First-principles data

| crystal | symmetry | case | functional | volume [Å³/atom] | measured |
|---|---|---|---|---|---|
| In2Au | C2/m | - | PBEsol | 22.1 | In2Au (Fm-3m): volume 22.91 Å³/atom (diffraction) |
| ordered CuS0.5Se0.5 | P-6m2 | at 4 GPa | SevenNet-0 (machine-learned potential) | 15.2 | - |
| Au2Cu2InSn | I4mm | - | PET-OMAD-S (machine-learned potential) | 17.5 | - |
| Zr2Fe3Mn3N2 | P-4m2 | - | MACE-MPA-0 (machine-learned potential) | 11.7 | - |